First-principles data

At the AM05 level, the (11-20) surface of MgCdSe2 (space group P3m1) (6.5 Å film) shows an E_vac − E_CBM of 3.61 eV.
In experiments on AlN (wurtzite, P63mc), the electron affinity is 1.9 eV (298 K). According to PBEsol, a (110) slab of zinc-blende aluminium nitride (film thickness 18.6 Å) has an E_vac − E_CBM of 2.97 eV.
At the r2SCAN level, a (010) slab of SnPb4S5 (space group Immm, #71) (film thickness 11.6 Å) shows an ionisation energy of 4.41 eV.
According to PBEsol, the neutral W vacancy (V_W) in beta-tungsten monoboride (space group Cmcm, #63) (supercell size: 28 atoms, chemical potential limit: W-rich) has a ΔEf of 1.47 eV.
At the PET-MAD-S 1.6 (machine-learned potential) level, GaInNAs (space group P3m1, #156) shows a lowest ω_opt(Γ) (< 0 if imaginary) of 77.35 cm⁻¹.
At the PET-MAD-S 1.6 (machine-learned potential) level, a (100) slab of In3P2As (space group I4/mmm, #139) (film thickness 5.9 Å) shows a γ_surf of 0.75 J/m^2.
According to PBEsol, P replacing C (P_C) (next to 4 Mo and 2 W) in ordered W0.5Mo0.5C (space group Pmm2, #25) (P doping level: 25%) has an electronic density of states near the Fermi level (within about 0.4 eV) of 0.216 states/eV per atom.
According to MEAM (force field), Ni3Pd (space group Pmmm, #47) has an arithmetic mean of the Voigt and Reuss shear moduli of 75.44 GPa, an E_Hill of 199.5 GPa, a Poisson's ratio νH in the Hill approximation of 0.322, a longitudinal wave speed cL in a polycrystal of 5.437 km/s, a transverse sound velocity vt of the polycrystalline aggregate of 2.784 km/s and a Debye temperature (elastic) of 405.0 K.
In experiments on Nb (Im-3m), the bulk modulus is 170.2 GPa (bcc). According to PBEsol, Nb (space group Im-3m) has a bulk modulus B of 182 GPa.
According to HSE06, GeSb2Se2Te2 (space group R3m, #160) has a calculated VBM–CBM gap of 0.38 eV.
According to PET-OMAD-S (machine-learned potential), Be2MgPN (space group C2/m, #12) has a volume per atom of 10.7 Å³/atom.
At the PBEsol level, MoNbN2 (space group Pmm2, #25) shows a bulk modulus B of 358 GPa.
At the PBE level, a (010) slab of ordered Hf0.5Ti0.5Si2 (space group Amm2, #38) (film thickness 7.2 Å) shows a γ_surf of 1.92 J/m^2.
According to MS2, ReV2Al (space group Fm-3m, #225) has a volume per atom of 13.8 Å³/atom.
At the PBE level, N substituting for O (site 4 of 4) in MgZn3O4 (space group Pm) (12.5% N) (remark: doubtful) shows a M_tot per cell of 1 μ_B and a maximum atom-resolved spin moment of 0.447 μ_B.
Experimentally, HfO2 (phase not stated) has an electron affinity of 2.7 eV. At the r2SCAN level, a (100) slab of o-hafnium dioxide (space group Pca2_1, #29) (film thickness 7.8 Å) shows an E_vac − E_CBM of 2.84 eV.
At the PBE level, PbSi5Ge6 (space group P3m1, #156) shows a lattice parameter along the a axis of 4.019 angstrom and a c of 20.24 angstrom.
At the PBEsol level, neutral interstitial H (H_i) in sinoite (disilicon dinitride oxide) (supercell size: 40 atoms, reference: pure elements) shows a ΔEf of 2.43 eV.
At the LDA level, GeC (germanium carbide) (space group P6_3/mmc, #194) shows a calculated VBM–CBM gap of 0.37 eV.
At the MACE-MPA-0 (machine-learned potential) level, Mg2Zn2SnSiO8 (space group Imm2) shows a formation energy from the elements of -2.21 eV per atom.
At the PBEsol level, a (010) slab of FeCo (space group Cmmm, #65) (film thickness 4.0 Å) shows a γ_surf of 2.57 J/m^2.
According to PBE, Pb4SnSeTe3S (space group Imm2) has a formation energy from the elements of -0.41 eV per atom.
When bulk Li2GeO3 (Cmc21) is measured, the optical gap is 6.0 eV. According to RPBE, a (110) slab of Li2GeO3 (lithium metagermanate) (space group Cmc2_1, #36) (film thickness 4.8 Å) has a calculated VBM–CBM gap of 3.38 eV.
At the PBE level, a sheet of ZrSnS4 (space group P2/m) (1 layer) shows an E_vac − E_CBM of 6.28 eV.